GGA-PBEsol predicts that Ni3Sb2Sn2 in Cm, #8 (biaxially strained by -2.4% in the (001) plane, cell otherwise fixed) has a calculated band gap of 0.00 eV.
GGA-PBE predicts that Co6MgSn6 in P6/mmm, #191 (remark: doubtful: it includes the strain energy of another functional's geometry) has a formation energy of 0.17 eV/atom.
DFT-LDA gives MoN2W in P-3m1, #164 a density of states within about 0.2 eV of the Fermi level of 0.455 states/eV per atom and a mean Fermi velocity of 7.208 10⁵ m/s.
GGA-PBEsol gives Hf3N8Sn3 in R-3m, #166 a density of 9.066 g/cm³, a mean distance to the nearest neighbour of 2.114 Å, a lattice constant a of 6.395 Å, a lattice constant c of 15.57 Å and a mean distance from the Sn site to its first shell of neighbours of 2.138 Å.
GGA-PBE gives KMgYN2 in P-4m2 (at 3 GPa) an electron effective mass of 0.33 m_e.
GGA-PBE predicts that CaMgP4Zr2 in P4/mmm, #123 has a density of states within about 0.2 eV of the Fermi level of 0.263 states/eV per atom, a shear modulus (Hill average) of 55.75 GPa, a Young's modulus (Hill average) of 139.8 GPa, an elastic constant C11 of 209.2 GPa, an elastic constant C12 of 31.90 GPa and an elastic constant C13 of 36.55 GPa.
MACE-MPA-0 (machine-learned potential) gives In5AlP6 in Cm a formation energy of -0.29 eV/atom.
GGA-PBEsol gives Co2P2TiZr in P-4m2, #115 a hole mass (harmonic mean over directions) of 1.095 m_e, a shear modulus (Hill average) of 98.95 GPa, a Young's modulus (Hill average) of 253.0 GPa, an elastic constant C11 of 325.9 GPa and an elastic constant C12 of 123.0 GPa.
rSCAN predicts that AlBi2O6Ti in P4/mmm, #123 has a density of states within about 0.2 eV of the Fermi level of 0.297 states/eV per atom.
GGA-PBE gives In2NSb in Cm, #8 (uniaxial strain ∥ [100]: -2.4%) (remark: doubtful: the average over energy may be far from the value at the Fermi level itself, and can even change the other way) a density of states within about 0.2 eV of the Fermi level of 0.169 states/eV per atom.
PBEsol0 predicts that S7Se3Sn5 in P3m1, #156 (10% unlike-species pairs, P3m1 ordering) has a calculated smallest direct gap of 2.306 eV.
PBE+U predicts that CoF5PdRb in Imma, #74 has a lattice constant a of 6.531 Å, a lattice constant b of 7.686 Å and a lattice constant c of 10.74 Å.
PET-OMat-S (machine-learned potential) gives Cr3Si-type AsV3 (biaxially strained by +1% in the (110) plane) an energy relative to the unstrained cell of 2.420 meV/atom and a mean in-plane stress, positive in tension of 2.953 GPa.
GLLB-SC gives CdCl6Mg2 in C2/m, #12 a calculated smallest direct gap of 6.746 eV.
GGA-PBE gives SeTe3Ti2 in P3m1, #156 a calculated band gap of 0.00 eV.
MACE-MPA-0 (machine-learned potential) predicts that Lu4O12Ti3 in R-3, #148 (under an applied pressure of 4 GPa) has a volume of 11.0 Å³/atom.
WC gives a 2D sheet of BiSbSeTe2 (remark: doubtful) an ionization potential of 5.30 eV.
MACE-MPA-0 (machine-learned potential) gives GeMn3 in P63/mmc, #194 a volume of 11.9 Å³/atom.
GGA-PBE predicts that zinc blende SZn has a Poisson's ratio (Hill average) of 0.293, a longitudinal speed of sound in a polycrystal of 5.295 km/s, a transverse speed of sound in a polycrystal of 2.867 km/s and an elastic Debye temperature of 349.7 K. Experimentally, SZn (F-43m) has a Poisson's ratio of 0.318 (isotropic average of measured elastic constants), a longitudinal speed of sound of 5.51 km/s (β), a transverse speed of sound of 2.56 km/s (sphalerite, mean value for mineral) and a Debye temperature of 340 K (β (cubic), single crystal).
PET-OMat-S (machine-learned potential) predicts that Cu3Pt2 in P63/mmc, #194 has a formation energy of 0.29 eV/atom.
PBE+D3(BJ) predicts that WMoSe4 in P-6m2 has a formation energy of -0.62 eV/atom.
GGA-PBEsol gives Co3Fe2Pt3 in P-4m2, #115 a magnetic moment of 1.52 μB/atom.
GGA-PBEsol predicts that BiFeO8Ta2 in Cm, #8 (uniaxial strain ∥ [010]: +1%) has a lattice constant a of 12.63 Å, a lattice constant b of 3.898 Å, a lattice constant c of 6.211 Å, a density of 8.196 g/cm³, a mean distance to the nearest neighbour of 1.987 Å and a shortest distance from O to its first shell of neighbours of 1.910 Å.
GGA-PBE predicts that Au2BaO4Pb in C2/m, #12 (biaxially strained by +1.5% in the (001) plane, cell otherwise fixed) has a mean distance to the nearest neighbour of 2.118 Å, a shortest distance from Ba to its first shell of neighbours of 2.675 Å and a longest distance from Ba to its first shell of neighbours of 2.800 Å.
SevenNet-0 (machine-learned potential) gives Sc2H3P3O9 in P63/m (remark: without LO-TO splitting) a highest zone-center phonon of 2400 cm-1.
GGA-PBEsol gives MgSe2Zn in Cm, #8 a calculated band gap of 1.75 eV.
SevenNet-l3i5 (machine-learned potential) predicts that Ba3HfO9Pb2 in P4/mmm, #123 has a lowest optical phonon at the zone centre (negative if imaginary) of 48.28 cm⁻¹.
DFT-LDA gives CSi2 in P-3m1, #164 a calculated band gap of 0.00 eV.
rev-vdW-DF2 predicts that S5Se3SnTaW2 in P3m1, #156 (biaxially strained by +0.8% in the (0001) plane) has a calculated band gap of 0.00 eV.
GGA-PBE predicts that HgNa2 in I4/mcm, #140 has a density of 4.497 g/cm³, a mean distance to the nearest neighbour of 3.209 Å, a lattice constant a of 7.605 Å, a lattice constant c of 6.297 Å and a mean distance from the Hg site to its 10 nearest neighbours of 3.221 Å.
HSE06 hybrid DFT predicts that NbP in Fm-3m has a calculated band gap of 0.00 eV. Measurements on NbP (I41md) find a band gap of 0 eV (a metal, no gap).
GGA-PBE gives HfTi3Si4 in P21/m (+1.5% biaxial strain in the (001) plane) a volume of 15.9 Å³/atom.